Simulation summary

Calculations on FePd₆Pt₂ (P4₂/mnm, #136) with DFT (r2SCAN) yield a calculated band gap of 0.00 eV.

Calculations on BaMnCr₂O₈ (P3̄m1, #164) with r2SCAN+U yield a calculated band gap of 1.80 eV.

With hybrid DFT (HSE06), we obtain for LSO (Lu₂SiO₅) a calculated band gap of 6.25 eV. When it is measured, the optical gap is 6.6 eV (8 K).

With hybrid DFT (HSE06), we obtain for Cs2RbIn9 (I-4m2) a calculated band gap of 0.26 eV.

With r2SCAN+rVV10, we obtain for K₂MnU₂Te₆ (C2/m, #12) a calculated band gap of 0.00 eV.

With DFT (r2SCAN), we obtain for Y3Al2Ge4 (C2/m) a calculated band gap of 0.00 eV.

Calculations on Ag2FeAlO4 (P-3m1) with hybrid DFT (HSE06) yield a calculated band gap of 2.48 eV.

With hybrid DFT (HSE06), we obtain for PaInPb₂ (P4/mmm, #123) a calculated band gap of 0.00 eV.

Calculations on KCu(SO₄)₂ (C2/m, #12) with hybrid DFT (HSE06) yield a calculated band gap of 1.76 eV.

With GW (G₀W₀@r2SCAN), we obtain for ordered In₁.₅Ga₀.₅O₃ (Ia3̄, #206) a calculated band gap of 3.07 eV.

Calculations on Li2SrPaBr8 (P-1) with hybrid DFT (HSE06) yield a calculated band gap of 3.26 eV.

With hybrid DFT (HSE06), we obtain for CaNi₂As₂ (I4/mmm, #139) a calculated band gap of 0.00 eV. Experimentally, it has a band gap of 0 eV (a metal, no gap).

Calculations on K₄YPu₃O₁₂ (P1̄, #2) with r2SCAN+U yield a calculated band gap of 1.27 eV.

Calculations on high-temperature monoclinic CrI₃ with hybrid DFT (HSE06) yield a calculated band gap of 1.74 eV. When it is measured, the optical gap is 1.14 eV (single crystal, 300 K, transmittance and reflectance).

Calculations on RbPuO(PO4) (C2/c) with hybrid DFT (HSE06) yield a calculated band gap of 2.67 eV.

With hybrid DFT (HSE06), we obtain for K₂CuIBr₆ (I4/mmm, #139) a calculated band gap of 0.57 eV.

With r2SCAN+rVV10, we obtain for VTeS2 (P2/m) a calculated band gap of 0.00 eV.

With hybrid DFT (HSE06), we obtain for perovskite SrHfS₃ a calculated band gap of 1.51 eV.

Calculations on Tl₅AtCl₄ (C2/m, #12) with r2SCAN+rVV10 yield a calculated band gap of 2.32 eV.

Calculations on KUCl₅ (C2/c, #15) with hybrid DFT (HSE06) yield a calculated band gap of 3.37 eV.

With hybrid DFT (HSE06), we obtain for Pb₇SnTe₈ (Fm3̄m, #225) a calculated band gap of 0.73 eV.

With hybrid DFT (HSE06), we obtain for C₈H₁₂Cl₄FeN₆ (P1̄, #2) a calculated band gap of 1.76 eV.

With hybrid DFT (HSE06), we obtain for Mg₂ScNbN₄ (P2/m, #10) a calculated band gap of 1.09 eV.

Calculations on CsBiCuF₆ (P1, #1) with DFT (r2SCAN) yield a calculated band gap of 1.91 eV.